Computed values

| Compound | Symmetry | System | Method | Remark | Result | expt. |
|---|---|---|---|---|---|---|
| CdAs2 | I4122 | - | r²SCAN+D4 | - | mass per unit volume 5.81 g/cm3; formation energy ΔEcp relative to the most competing phases -26 meV/atom | density = 5.64 g/cm³ (tetragonal) |
| Sm2PdAs2 | P63/mmc | - | r2SCAN meta-GGA | - | mass per unit volume 7.99 g/cm3; formation energy ΔEcp relative to the most competing phases 5 meV/atom; DOS at the Fermi level 0.24 per eV per atom | - |
| rocksalt ZnS | Fm-3m | gap: HSE06, wavelength: 633, thickness: 500 | r²SCAN with independent particles and HSE06's gap, at 633 nm | - | refractive index n at 633 nm (below the direct band gap) 2.97; refractive-index anisotropy Δn at 633 nm (when below the direct energy gap) 0.000 | - |
| Lu2O3 | Ia-3 | - | the Bethe-Salpeter equation (on r²SCAN's bands) | - | BSE binding energy of the lowest singlet exciton 0.370 eV; energy of the first bright exciton relative to the lowest singlet exciton 0.000 meV; energy of the first non-dark singlet exciton relative to the lowest singlet 0.000 meV; total oscillator strength f_tot of the first bright exciton 0.50 per nm³; oscillator strength of the first bright exciton along its strongest polarization direction 0.5 per nm³ | - |
| Ca3(BO3)P | P63/mmc | - | strained cells' levels (r²SCAN, without spin-orbit coupling) | - | deformation potential constant E1 for electrons 2.7 eV | - |
| ScSb3Te6 | R-3m | - | r²SCAN's bands fitted to HSE06's (with spin-orbit coupling) | - | HSE06 band gap of the underlying bands, including spin–orbit coupling 0.87 eV | - |
| CsNaHfTe3 | Cmcm | - | r2SCAN meta-GGA | - | mass per unit volume 5.59 g/cm3; formation energy ΔEcp relative to the most competing phases 141 meV/atom; cohesive energy 3.54 eV per atom | - |
| Ti4ZnBi2 | I4/mcm | - | r2SCAN meta-GGA | - | largest site-resolved magnetic moment 0.93 μB; μ0M 0.41 T; absolute spin polarisation at the Fermi level 25 %; lowest energy among non-FM spin configurations, referenced to FM 13 meV per magnetic atom | - |
| monoclinic fergusonite LuNbO4(010) slab | - | - | r2SCAN meta-GGA | - | surface energy σ 0.8 J/m2 | - |
| Na2ZnGeO4 | Pc | temperature: 300, mass of: Ge, mass: 28.1 | Boltzmann equation in r²SCAN, with Ge's mass set to 28.1 | - | orientation-averaged phonon thermal conductivity at 300 K from the Boltzmann transport equation using r²SCAN and a modified mass for one element 6.43 W m-1 K-1; r2SCAN Boltzmann-transport lattice thermal conductivity κl along the best-conducting direction at 300 K after mass substitution on one element 7.72 W m-1 K-1; smallest principal component of the lattice thermal conductivity tensor at 300 K from the Boltzmann transport equation with r²SCAN and a modified mass for one element 5.09 W m-1 K-1; ratio of maximum to minimum directional lattice thermal conductivity at 300 K from the Boltzmann transport equation with r2SCAN and an altered atomic mass for one element 1.52; isotopically pure average lattice thermal conductivity at 300 K (r2SCAN, BTE, one element's mass changed) 6.48 W m-1 K-1; mean phonon Γ/ω at 300 K (r2SCAN BTE, atomic mass of one species altered) 2.40 % | - |
| ordered ZnSe0.8S0.2(11-20) slab | R3m | - | r2SCAN meta-GGA | - | ionization energy 6.0 eV | - |
| Ga4SnO8 | C2/m | - | r²SCAN's bands fitted to HSE06's (with spin-orbit coupling) | - | HSE06 band gap of the underlying bands, including spin–orbit coupling 4.04 eV | - |
| SiTeS | P21/c | - | HSE06 hybrid DFT | - | calculated Eg (direct) 2.89 eV; calculated band-gap energy (incl. SOC) 2.76 eV | - |
| TaNi5Cu2(114) slab | I4/mmm | spin polarisation off | r2SCAN meta-GGA | - | E_vac − EF 5.0 eV | - |
| ZrV2O4 | Cmmm | temperature: 300 | Boltzmann equation in r²SCAN+U | without scattering by spins | average κ_lat (r2SCAN+U, 300 K) 15.95 W m-1 K-1; κ_lat along the lowest-conductivity axis (T = 300 K, BTE, r²SCAN+U) 10.27 W m-1 K-1; ratio of maximum to minimum directional lattice thermal conductivity at 300 K from the Boltzmann transport equation with r2SCAN+U 2.64 | - |
| NbTeSe | P63mc | - | vdW-DF3-opt2 | - | volume per atom 24 Å³ per atom | - |
| orthorhombic CaZrO3 | Pnma | - | HSE06 hybrid DFT | - | formation enthalpy -3.4 eV per atom | formation enthalpy = -1766.9 kJ/mol (298 K) |
| Cd4BeSe5 | I-4 | - | r2SCAN meta-GGA | - | a-axis lattice thermal conductivity at 300 K (r2SCAN, phonon BTE) 4.51 W m-1 K-1; κL along b at 300 K (r2SCAN, phonon BTE) 4.51 W m-1 K-1; lattice thermal conductivity κL in the c direction at 300 K from the phonon BTE with the r2SCAN functional 3.79 W m-1 K-1; κ-weighted median phonon MFP (r2SCAN, BTE, 300 K) 177.6 nm; isotopically pure average lattice thermal conductivity at 300 K (r2SCAN, BTE) 4.33 W m-1 K-1; four-phonon (4ph) share of scattering among the phonons responsible for heat transport at 300 K from the Peierls–Boltzmann equation in r2SCAN 16.0 % | - |
| Ra5MoN5 | C2/m | - | r²SCAN+rVV10 | - | a-axis lattice thermal conductivity at 300 K (r2SCAN, phonon BTE) 1.91 W m-1 K-1; κL along b at 300 K (r2SCAN, phonon BTE) 1.88 W m-1 K-1; lattice thermal conductivity κL in the c direction at 300 K from the phonon BTE with the r2SCAN functional 0.90 W m-1 K-1; κ-weighted median phonon MFP (r2SCAN, BTE, 300 K) 50.5 nm; isotopically pure average lattice thermal conductivity at 300 K (r2SCAN, BTE) 1.56 W m-1 K-1; four-phonon (4ph) share of scattering among the phonons responsible for heat transport at 300 K from the Peierls–Boltzmann equation in r2SCAN 6.2 % | - |
| Hf2Se | P63/mmc | - | r2SCAN meta-GGA | - | majority-minus-minority spin polarisation of the current 0.00 %; smallest unscreened plasma frequency for any polarisation direction 1.62 eV; maximum directional plasma frequency ωp,max 2.50 eV; ρ × λ 34.2 10⁻¹⁶ Ω m²; resistivity times electron mean free path along the axis where the product is smallest 28.9 10⁻¹⁶ Ω m²; ρλ along the worst axis 53.9 10⁻¹⁶ Ω m² | - |
| zincblende InAs | F-43m | - | HSEsol | - | formation enthalpy -0.3 eV per atom | formation enthalpy = -13.9 kcal/mol (298 K, hot-zone calorimetry) |
| Sb4S3 | R-3m | - | r²SCAN+D4 | - | bulk modulus B0 32 GPa | - |
| CuSbS3 | R-3 | - | r²SCAN+D4 | - | mass per unit volume 4.50 g/cm3; formation energy ΔEcp relative to the most competing phases 37 meV/atom | - |
| ScHfN2 | R-3m | gap: HSE06 | an index that was given by hand | with an index that was given by hand | reticle-induced offset in best focus between two pitches 10.5 nm; layer thickness d (OD = 3, λ = 193 nm) 81 nm; dense L/S contrast of the mask 100 %; refractive index n of the film at 193 nm 4.10; optical constant k of the film at 193 nm 1.19 | - |
| PdS | P42/mmc | temperature: 300, mass of: S, mass: 43.1 | Boltzmann equation in r²SCAN, with S's mass set to 43.1 | without scattering by electrons | orientation-averaged phonon thermal conductivity at 300 K from the Boltzmann transport equation using r²SCAN and a modified mass for one element 37.58 W m-1 K-1; r2SCAN Boltzmann-transport lattice thermal conductivity κl along the best-conducting direction at 300 K after mass substitution on one element 40.90 W m-1 K-1; smallest principal component of the lattice thermal conductivity tensor at 300 K from the Boltzmann transport equation with r²SCAN and a modified mass for one element 30.94 W m-1 K-1; ratio of maximum to minimum directional lattice thermal conductivity at 300 K from the Boltzmann transport equation with r2SCAN and an altered atomic mass for one element 1.32; isotopically pure average lattice thermal conductivity at 300 K (r2SCAN, BTE, one element's mass changed) 40.19 W m-1 K-1; r2SCAN phonon thermal conductivity in the a direction at 300 K from Boltzmann transport theory with one element's mass artificially altered 40.90 W m-1 K-1 | - |
| La2ScAl3 | R-3m | - | Meep, on r²SCAN | - | dense L/S contrast of the mask 91.9 %; reticle-induced offset in best focus between two pitches 14.6 nm | - |
| Li2EuSiSe4 | I-42m | - | r2SCAN meta-GGA | - | formation enthalpy -1.4 eV per atom | - |
| BiNiO3 | P21/c | - | r²SCAN+rVV10 | - | volume per atom 11 Å³ per atom | - |
| AgAlTeS | Cc | - | r²SCAN+rVV10 | - | net magnetization 0.0 μ_B/atom | - |
| Ba3Ca2Si2N6 | C2/c | - | r2SCAN meta-GGA | - | bulk modulus B0 83 GPa | - |
| Ho2Hg | I4/mmm | - | rev-vdW-DF2 | with spin-orbit coupling | formation energy ΔEcp relative to the most competing phases 74 meV/atom | - |
| Cs2ZrW3O12 | C2 | - | HSE06 hybrid DFT | - | calculated Eg (direct) 4.40 eV; calculated band-gap energy (incl. SOC) 4.31 eV | CsZr0.5W1.5O6 (alloy, Fd-3m): band gap = 3.5 eV (diffuse reflectance) |